NiSnSbF7 [Cmcm, #63] by r2SCAN => magnetization M 0.36 μB/atom
YSc [P-6m2], +0.75% uniaxial strain along [0001] by rSCAN => density of states N(E) averaged over approximately EF ± 0.2 eV 1.821 states/eV per atom, average Fermi velocity 2.660 10⁵ m/s
Al3Co [Pm-3m, #221], +2.4% axial strain in the [111] direction by LDA => density of states N(E) averaged over approximately EF ± 0.2 eV 0.390 states/eV per atom, strain energy per atom 4.064 meV atom⁻¹, applied uniaxial stress (σ > 0 for tension) 3.962 GPa
ordered In0.8Al0.2P [R3m, #160] by PBE => ΔHf -0.29 eV/atom
K2InBiI6 [Fm-3m] by PBEsol => crystal density 4.124 g cm⁻³, ⟨dNN⟩ 3.318 Å, a-axis length 12.33 Å, average distance from the In site to its 6 nearest neighbors 3.115 Å
CsInCl3 [P63/mmc] by PBEsol => density of states N(E) averaged over approximately EF ± 0.2 eV 0.807 states/eV per atom
Al4P2AsSb [Pmm2], -1.5% uniaxial strain along [001] by PBE => volume 23.5 Å^3/atom
Mo2TlScO8 [P-3m1, #164], -1.2% axial strain in the [0001] direction by LDA => hole effective mass mh* harmonically averaged over directions 1.167 m_0
AlBN2 [P3m1, #156] by LDA => volume 8.0 Å^3/atom
Hg4ZnTe5 [I-4m2], +0.75% biaxial strain in the (110) plane by PBE => strain energy per atom 0.406 meV atom⁻¹, mean in-plane stress σ∥ (positive = tensile) 0.262 GPa
ordered Ta0.25Nb0.75P [Cmmm, #65] by PET-MAD-S 1.6 (machine-learned potential) (remark: doubtful: it relaxed to a cell whose proportions differ from the given one's by over 8%) => ΔHf -0.60 eV/atom
InAgAu3 [P3m1, #156], biaxially strained by -1% in the (0001) plane by LDA => density of states N(E) averaged over approximately EF ± 0.2 eV 0.327 states/eV per atom, strain energy per atom 2.319 meV atom⁻¹, mean in-plane stress σ∥ (positive = tensile) -1.946 GPa
RbK5S6 [Amm2, #38] by PBE => volume 32.2 Å^3/atom
Ge2SbScTe5 [P3m1] by rev-vdW-DF2 => calculated minimum vertical band gap 0.410 eV
cubic perovskite KNiF3 [Pm-3m] by PBEsol+U => maximum atom-resolved spin moment 1.744 μ_B [experiment: ordered moment 2.2 μB (cubic, for Ni, 4.2 K)]
SnSi2 [Cm, #8] by r2SCAN => volume 24.6 Å^3/atom
CuScSTe [Pmm2, #25], -3% axial strain in the [001] direction by PET-OMat-S (machine-learned potential) => volume 21.8 Å^3/atom
Mo4S5SeTe2 [Cm, #8], biaxially strained by +1.5% in the (100) plane by PBE0@PBE => calculated bandgap energy 1.52 eV
Sc3GaO6 [R3], +2.4% uniaxial strain along [1-100] by LDA => volume 10.9 Å^3/atom
lithium indium tungstate [P2, #3] by HSE06 => calculated minimum vertical band gap 4.600 eV
MnP-type NiSi [Pnma], -1% biaxial strain in the (010) plane by PBEsol => longest Ni bond length in the first coordination shell 2.658 Å, strain component in the direction normal to (010) 1.189 %
Cr2SbTe [P-6m2], +1.2% biaxial strain in the (0001) plane by r2SCAN => volume 22.6 Å^3/atom
TiNbB2 [P4/mmm], on the lattice of TiNbC2 by PBE => ⟨dNN⟩ 2.199 Å, average distance from the B site to its 6 nearest neighbors 2.208 Å
CoSnH3 [Cmcm] by PBE+D3(BJ) => longest H bond length in the first coordination shell 1.624 Å
ZrSeTe [R3m, #160] by optB88-vdW => volume 28.9 Å^3/atom
Cd2Cu3Co3N2 [P-4m2, #115], biaxially strained by +0.8% in the (001) plane by HSE03 => maximum atom-resolved spin moment 1.656 μ_B
Ga8Se7S [P3m1], +1% biaxial strain in the (0001) plane by PET-MAD-S 1.6+D3(BJ) (machine-learned potential) => volume 24.3 Å^3/atom
SbVS4 [P-6m2, #187] by PBE+D3(BJ) => a-axis length 3.346 Å, c 11.91 Å, crystal density 4.328 g cm⁻³, ⟨dNN⟩ 2.506 Å
Ti3Hf3CN5 [P2/m, #10] by PET-MAD-S 1.6 (machine-learned potential) => softest optical mode frequency at q = 0 (negative if unstable) 105.2 cm⁻¹
MoO2, sheet, +1% biaxial strain in its plane by PBEsol => ionization energy 6.54 eV
Al [Fm-3m], at 4.5 GPa by AM05 => density of states N(E) averaged over approximately EF ± 0.2 eV 0.364 states/eV per atom, average Fermi velocity 14.71 10⁵ m/s
beta-lithium antimonide by optB88-vdW => calculated minimum vertical band gap 2.462 eV [experiment: Li3Sb (Fm-3m): smallest direct gap 3.1 eV (film, optical)]